PBE gives the Eu-Sn compound EuSn3 (Pm-3m, cubic) a largest atomic moment of 6.77 μB, a magnetisation of 0.00 T, a size of the spin polarisation at Fermi level of 0.0 % and a lead of parallel spins over the best other order of -28 meV per magnetic atom.

Measurements on Cr2F5 (C2/c) find an ordered moment of 3.59 μB (for Cr, 2 K, neutron powder diffraction). r²SCAN+U gives the chromium fluoride Cr2F5 (C2/m, monoclinic) a largest atomic moment of 2.93 μB, a magnetisation of 0.00 T and a lead of parallel spins over the best other order of -57.4 meV per magnetic atom.

r²SCAN+rVV10 predicts that Fe(TeO3)F (P21/c, monoclinic) has a largest atomic moment of 3.88 μB, a magnetisation of 0.00 T and a lead of parallel spins over the best other order of -35 meV per magnetic atom.

r2SCAN gives the potassium nickel oxide K5Ni2O6 (C2, monoclinic) a largest atomic moment of 1.86 μB, a magnetisation of 0.00 T and a lead of parallel spins over the best other order of -4 meV per magnetic atom.

HSE06 gives the rubidium potassium iron fluoride Rb2KFeF5 (Pmm2, orthorhombic) a largest atomic moment of 3.46 μB, a magnetisation of 0.00 T and a lead of parallel spins over the best other order of -27 meV per magnetic atom.

r2SCAN predicts that the Y-Mn-Co compound YMn2Co3 (P6/mmm, hexagonal) has a largest atomic moment of 3.35 μB, a magnetisation of 1.44 T, a size of the spin polarisation at Fermi level of 52 % and a lead of parallel spins over the best other order of 103 meV per magnetic atom.

r²SCAN+rVV10 predicts that Cs3V2Cl9 (P-3m1) has a largest atomic moment of 1.69 μB, a magnetisation of 0.00 T and a lead of parallel spins over the best other order of -4 meV per magnetic atom.

r2SCAN predicts that the Li-Sc-Ga compound LiSc2Ga (Fm-3m, cubic) has a largest atomic moment of 0.11 μB, a magnetisation of 0.06 T, a size of the spin polarisation at Fermi level of 15 % and a lead of parallel spins over the best other order of 1 meV per magnetic atom.

r2SCAN predicts that the lithium nickel oxide LiNi2O4 (P2/m, monoclinic) (remark: the magnetic order is undecided) has a largest atomic moment of 0.84 μB, a magnetisation of 0.18 T and a lead of parallel spins over the best other order of 1 meV per magnetic atom.

r2SCAN predicts that EuMg(CO3)2 (R-3, rhombohedral) (remark: the magnetic order is undecided) has a largest atomic moment of 6.79 μB, a magnetisation of 0.71 T and a lead of parallel spins over the best other order of 0.0 meV per magnetic atom.

r2SCAN gives the Eu-In compound EuIn (Pm-3m, cubic) a largest atomic moment of 6.91 μB, a magnetisation of 0.00 T, a size of the spin polarisation at Fermi level of 0.0 % and a lead of parallel spins over the best other order of -16 meV per magnetic atom.

PBE gives the Eu-In compound EuIn2 (P-6m2, hexagonal) a largest atomic moment of 6.88 μB, a magnetisation of 0.98 T, a size of the spin polarisation at Fermi level of 31 % and a lead of parallel spins over the best other order of 10 meV per magnetic atom.

r2SCAN gives the Ti-Fe-Co-Al compound TiFeCo2Al2 (Imm2, orthorhombic) (remark: the magnetic order is undecided) a largest atomic moment of 0.43 μB, a magnetisation of 0.01 T, a size of the spin polarisation at Fermi level of 36 % and a lead of parallel spins over the best other order of -0.2 meV per magnetic atom.

In the lab, RbFeO2 (Pbca) shows an ordered moment of 3.925 μB (for Fe, neutron powder diffraction). r²SCAN+U gives the rubidium iron oxide RbFeO2 (Ima2, orthorhombic) a largest atomic moment of 3.67 μB, a magnetisation of 0.00 T and a lead of parallel spins over the best other order of -338.2 meV per magnetic atom.

r²SCAN+U+rVV10 predicts that CrVI2Cl2 (C2/c, monoclinic) has a largest atomic moment of 3.48 μB, a magnetisation of 0.00 T and a lead of parallel spins over the best other order of -3 meV per magnetic atom.

r²SCAN+rVV10 predicts that Tl2Co3S4 (Ibam) has a largest atomic moment of 2.07 μB, a magnetisation of 0.00 T and a lead of parallel spins over the best other order of -132 meV per magnetic atom.

r2SCAN gives Na5Zr2S3 (P-6m2) a largest atomic moment of 0.10 μB, a magnetisation of 0.02 T, a size of the spin polarisation at Fermi level of 43 % and a lead of parallel spins over the best other order of 6 meV per magnetic atom.

r2SCAN predicts that the strontium aluminum rhodium oxide Sr2AlRhO6 (Fm-3m, cubic) has a largest atomic moment of 0.74 μB, a magnetisation of 0.00 T, a size of the spin polarisation at Fermi level of 0.0 % and a lead of parallel spins over the best other order of -12 meV per magnetic atom.

r²SCAN+U gives K3Fe2Cl9 (C2) a largest atomic moment of 3.97 μB, a magnetisation of 0.00 T and a lead of parallel spins over the best other order of -40 meV per magnetic atom.

r2SCAN gives the calcium thorium sulfide CaTh2S4 (I-42d, tetragonal) (remark: the magnetic order is undecided) a largest atomic moment of 0.04 μB, a magnetisation of 0.02 T, a size of the spin polarisation at Fermi level of 7 % and a lead of parallel spins over the best other order of 0.2 meV per magnetic atom.

r²SCAN+U predicts that the rubidium cobalt oxide Rb2Co2O5 (Fdd2, orthorhombic) has a largest atomic moment of 2.79 μB, a magnetisation of 0.00 T and a lead of parallel spins over the best other order of -359 meV per magnetic atom.

r²SCAN+U gives Na2BaFeO5 (P4/nmm) a largest atomic moment of 2.32 μB, a magnetisation of 0.00 T and a lead of parallel spins over the best other order of -15 meV per magnetic atom.

r²SCAN+U predicts that the barium iron oxide BaFe4O5 (Immm, orthorhombic) has a largest atomic moment of 3.46 μB, a magnetisation of 0.00 T and a lead of parallel spins over the best other order of -45 meV per magnetic atom.

r²SCAN+U gives the potassium vanadium oxide KVO2 (I-42d, tetragonal) a largest atomic moment of 1.48 μB, a magnetisation of 0.37 T and a lead of parallel spins over the best other order of 11.9 meV per magnetic atom.

r²SCAN+rVV10 gives the cesium manganese copper antimonide CsMn2CuSb2 (I4mm, tetragonal) a largest atomic moment of 3.83 μB, a magnetisation of 0.00 T, a size of the spin polarisation at Fermi level of 0.0 % and a lead of parallel spins over the best other order of -142.3 meV per magnetic atom.

PBE predicts that hexagonal Co2P has a largest atomic moment of 0.82 μB, a magnetisation of 0.39 T, a size of the spin polarisation at Fermi level of 86 % and a lead of parallel spins over the best other order of 23 meV per magnetic atom.

r²SCAN+rVV10 predicts that the manganese rhodium palladium antimonide Mn4Rh4PdSb (C2/m, monoclinic) has a largest atomic moment of 4.00 μB, a magnetisation of 1.51 T, a size of the spin polarisation at Fermi level of 74 % and a lead of parallel spins over the best other order of 6.2 meV per magnetic atom.

r²SCAN+U predicts that the barium iron molybdenum oxide Ba3Fe4MoO12 (P1, triclinic) has a largest atomic moment of 3.66 μB, a magnetisation of 0.00 T and a lead of parallel spins over the best other order of -314 meV per magnetic atom.

r²SCAN+U gives MnTiO2F2 (I41md, tetragonal) a largest atomic moment of 4.17 μB, a magnetisation of 0.00 T and a lead of parallel spins over the best other order of -3 meV per magnetic atom.

r2SCAN gives the Fe-Co-Ga compound Fe5CoGa2 (P4/mmm, tetragonal) a largest atomic moment of 2.69 μB, a magnetisation of 1.71 T, a size of the spin polarisation at Fermi level of 18 % and a lead of parallel spins over the best other order of 132 meV per magnetic atom.

r²SCAN+U predicts that the lanthanum manganese technetium oxide La2MnTcO6 (R-3, rhombohedral) has a largest atomic moment of 4.13 μB, a magnetisation of 0.18 T and a lead of parallel spins over the best other order of -76 meV per magnetic atom.

r²SCAN+U gives the strontium nickel fluoride Sr2Ni3F12 (R-3, rhombohedral) (remark: the magnetic order is undecided) a largest atomic moment of 1.75 μB, a magnetisation of 0.21 T and a lead of parallel spins over the best other order of 0.0 meV per magnetic atom.